Q: What does r²SCAN give for Sc2Ni3B6 (space group Cmmm)?
A: The energy of formation is -0.62 eV per atom.

Task: estimate the r²SCAN+rVV10 result for Mg2AuInSe4 (space group I-42m).
Answer: energy of formation -0.88 eV per atom

Task: estimate the r²SCAN+U result for Bi25FeO39 (space group P1).
Answer: energy of formation -1.38 eV per atom
In the lab, Bi25FeO39 (I23) shows a formation enthalpy of -7701 kJ/mol (298.15 K, solution calorimetry).

Task: estimate the r²SCAN+rVV10 result for YAsTe (space group P4/nmm).
Answer: energy of formation -1.34 eV per atom

Q: What does r²SCAN give for SrSb2O6 (strontium metaantimonate) (space group P6_3/mcm)?
A: The energy of formation is -2.08 eV per atom.

Q: What does r²SCAN give for ZrZn5 (space group P6/mmm)?
A: The energy of formation is -0.19 eV per atom.

Q: What does r²SCAN give for MgPd6Bi (space group P4/mmm)?
A: The energy of formation is -0.38 eV per atom.

Task: estimate the r²SCAN result for Sc4Co2RuGa (space group R-3m).
Answer: energy of formation -0.49 eV per atom

Q: What does r²SCAN+rVV10 give for Sr3GeI8 (space group C222)?
A: The energy of formation is -1.49 eV per atom.

Q: What does r²SCAN give for Rh3Si2 (space group P-3m1)?
A: The energy of formation is -0.86 eV per atom.

Q: What does r²SCAN give for La2ScZrAs4 (space group P2/m)?
A: The energy of formation is -1.62 eV per atom.

Task: estimate the r²SCAN result for Pb2InGeS5 (space group Cmc2_1).
Answer: energy of formation -0.57 eV per atom